Computed values

trirutile nickel tantalate, after r2SCAN+U structural relaxation by G0W0 from r2SCAN+U with spin-orbit coupling -> calculated E_g 4.41 eV
ZrW2O8 (space group P213) by vdW-DF3-opt2 -> length of lattice vector a 9.232 angstrom [measured: a = 9.149 Å (298 K, powder X-ray diffraction)]
inverse spinel cobalt ferrite (space group Imma) by r2SCAN0 -> effective isotropic shear modulus μ 80.5 GPa, effective isotropic Young modulus Y 214 GPa, isotropic Poisson's ratio 0.330 [measured: CoFe2O4 (Fd-3m): Poisson's ratio 0.307 (polycrystal, 95% dense, ultrasonic longitudinal and transverse speeds)]
rhombohedral dicalcium nitride (space group R-3m) by MS2 -> effective isotropic shear modulus μ 16.5 GPa, effective isotropic Young modulus Y 42.9 GPa, isotropic Poisson's ratio 0.304, c11 108 GPa, c12 29.0 GPa, c13 5.7 GPa
orthorhombic chromium(II) orthosilicate (space group Fddd) by r2SCAN -> atomic volume 10.9 Å³ per atom [measured: volume 10.89 Å³/atom (diffraction)]
orthorhombic vanadium(III) oxychloride (space group Pmmn), at the r2SCAN+U+rVV10 geometry by CAM-B3LYP -> calculated minimum direct band gap 6.64 eV [measured: optical gap 2.1 eV (roughly, at an unstated temperature, by optical absorption, on thin flakes)]
lime (calcium oxide) by vdW-DF3-opt2 -> E_form -3.23 eV per atom [measured: formation enthalpy -635.09 kJ/mol (lime, 298 K, calorimetry)]
tetragonal TiAg₂Cs₂S₄ (space group P4₂/mcm) by HSE06 -> calculated minimum direct band gap 2.98 eV
rhombohedral indium hydroxide (space group R-3), geometry optimized with r2SCAN by G0W0 from HSE06 -> calculated minimum direct band gap 6.28 eV [measured: In(OH)3 (cubic, Im-3): band gap 4.99 eV (powder, UV-vis diffuse reflectance)]
monoclinic potassium chlorate (space group P2₁/m) by HSE06 -> length of lattice vector a 4.683 angstrom, unit cell dimension b 5.674 angstrom, c-axis length 7.261 angstrom, β angle 109.85 ° [measured: a = 4.657, b = 5.591, c = 7.099 Å (single crystal, single-crystal X-ray diffraction, on the paper's own axes)]
orthorhombic BiCu₃O₈Se₂Cl (space group Pmmn) by revPBE -> calculated E_g 0.56 eV
chalcopyrite zinc tin phosphide (space group I-42d) by r2SCANh -> E_form -0.29 eV per atom [measured: formation enthalpy -86.6 kJ/mol]
cubic aluminum nitride (space group F-43m) by optB86b-vdW -> ω_TO(Γ) 649 1/cm [measured: zone-centre TO phonon 655 cm⁻¹ (zincblende)]
AuGa2 (space group Fm-3m) by revPBE -> atomic volume 20.4 Å³ per atom [measured: volume 18.57 Å³/atom (diffraction)]
orthorhombic NaInTe₂O₆ (space group Pbca), geometry optimized with r2SCAN by G0W0 from r2SCAN, plus r2SCAN's shift by spin-orbit coupling -> calculated E_g 5.07 eV
rock-salt BaSe (space group Fm-3m), on the r2SCAN+rVV10 structure by G0W0 from PBE -> calculated E_g 3.42 eV [measured: band gap 3.42 eV (NaCl type, single crystal, 2 K, indirect, X conduction band to Γ valence band)]